Crystal & Space group & System & Theory & Remark & Calculated electronic band gap [eV] & experiment \\
\hline
In$_{3}$Al$_{2}$Sb$_{2}$As$_{3}$ & #160 & under uniaxial strain of -2% in the [1$\bar{1}$00] direction & PBEsol & - & 0.00 & - \\
AgAlTe$_{2}$ & #31 & - & r²SCAN+rVV10 & - & 0.28 & AgAlTe2 (I-42d): band gap = 2.35 eV \\
Ta$_{2}$VN$_{3}$ & #38 & - & HSE06 & - & 0.00 & - \\
Sn$_{2}$ZrS$_{3}$Se$_{3}$ & #156 & at 2 GPa & DD-PBE0 & - & 1.03 & - \\
InAlBAs3 & Pmn21 & - & HSE06 & - & 1.07 & - \\
V$_{6}$C$_{3}$N$_{2}$ & #12 & at the lattice parameters of Ti$_{6}$C$_{3}$N$_{2}$ & PBEsol & - & 0.00 & - \\
BiBr$_{3}$ & #12 & biaxial ε$_{∥}$ = +1%, (001) plane & HSE06 & - & 3.47 & - \\
MgSi & #62 & - & r2SCAN & - & 0.00 & - \\
ScAlN$_{2}$ & #160 & - & DD-RSH-CAM & - & 4.69 & - \\
hexagonal ZnS & - & biaxial ε$_{∥}$ = -1%, (10$\bar{1}$0) plane & M06-2X & - & 6.22 & unstrained ZnS (2H, P63mc): band gap = 3.91 eV (2 K, gap at Gamma) \\
KNO$_{3}$ & #155 & - & HSE06 & - & 5.15 & - \\
Ni$_{2}$P$_{2}$Sm & Fmmm, #69 & biaxial ε$_{∥}$ = +1%, (001) plane & HSE06 & - & 0.00 & - \\
Pb$_{2}$Bi$_{2}$STe$_{4}$ & #160 & - & r²SCAN+rVV10 & - & 0.43 & - \\
Nb$_{2}$FePtSn$_{2}$ & #122 & biaxial ε$_{∥}$ = +1.5%, (100) plane & HSE06 & - & 1.07 & - \\
chalcopyrite CuAlTe$_{2}$ & - & - & HSE06 & - & 2.18 & band gap = 2.06 eV \\
LiO & #136 & at 5 GPa & DD-RSH-CAM & - & 8.85 & LiO (P63/mmc) at ambient pressure: optical gap = 3.0 eV (powder, 295 K, UV/Vis diffuse reflectance) \\
Ta4Cu3AgAl4 & P2/m & - & PBEsol & - & 0.00 & - \\
Ti2NbAl9 & P-3m1 & - & HSE06 & - & 0.00 & - \\
ScAsO$_{4}$ & #14 & - & HSE06 & - & 3.80 & - \\
Ca$_{4}$PSbO & #107 & - & HSE06 & - & 1.90 & - \\
Ba$_{3}$Lu$_{4}$O$_{9}$ & #146 & - & r²SCAN0 & - & 6.06 & band gap = 5.64 eV (powder, diffuse reflectance) \\
Ra$_{2}$LaSbO$_{6}$ & #148 & - & r2SCAN & doubtful & 4.62 & - \\
Cu$_{2}$AuZn$_{3}$ & #123 & - & HSE06 & - & 0.00 & - \\
cubic Laves phase NbCr$_{2}$ & - & uniaxial [110] strain of +2.4%, laterally clamped & PBEsol & - & 0.00 & - \\
YScCu$_{2}$O$_{2}$Te$_{2}$ & #99 & - & M11 & - & 5.65 & - \\
Pb3Sn3S2Se4 & P-3m1 & - & SOGGA11-X & - & 1.46 & - \\
Li2CdSiSe4 & I-4 & -0.8% uniaxial strain along [100] & PBEsol & - & 2.39 & - \\
TiNbWAg & #47 & - & HSE06 & - & 0.00 & - \\
CsPbBr3 & I4/mcm & - & LDA & - & 1.72 & - \\
NaBSiS$_{4}$ & #82 & - & DD-RSH-CAM & - & 5.22 & - \\
Cr2Pt3 & I4/mmm & - & r2SCAN & doubtful: it relaxed to a cell whose proportions differ from the given one's by over 8% & 0.00 & - \\
RbIrTe$_{2}$ & #194 & at the lattice parameters of CsIrTe$_{2}$ & PBEsol & - & 0.69 & - \\